formula & symmetry & system & functional & remark & computed band gap [eV] & measured \\
\hline
CsNbF6 & R-3 & -1% uniaxial strain along [0001] & GLLB-SC & - & 9.09 & - \\
NaLaMn2O6 & P4/mmm, tetragonal & uniaxial strain ε = +0.8% along [110] & PBEsol & not the ground state & 0.00 & - \\
Ga2AlN3 & P3m1 & - & GW (G0W0@PBE) & - & 3.61 & Ga2AlN3 (alloy, P63mc): band gap = 4.09 eV (film, photoluminescence peak) \\
sellaite (magnesium difluoride) & - & - & PBE+D4 & - & 6.58 & band gap = 12.4 eV (reflectance) \\
cubic perovskite strontium titanium oxide & - & (001) plane strained biaxially by +1% & GW (G0W0@PBE) & - & 3.12 & unstrained SrTiO3 (Pm-3m): band gap = 3.2 eV (bulk) \\
TiSiC2 & P63mc, hexagonal & - & PBE & - & 1.03 & - \\
Cd2Zn6S6TeSe & Pm, monoclinic & - & HSE06@PBE & - & 1.50 & - \\
HfSiN2O & Cc, monoclinic & same cell size and shape as GeSiN2O & LDA & - & 3.52 & - \\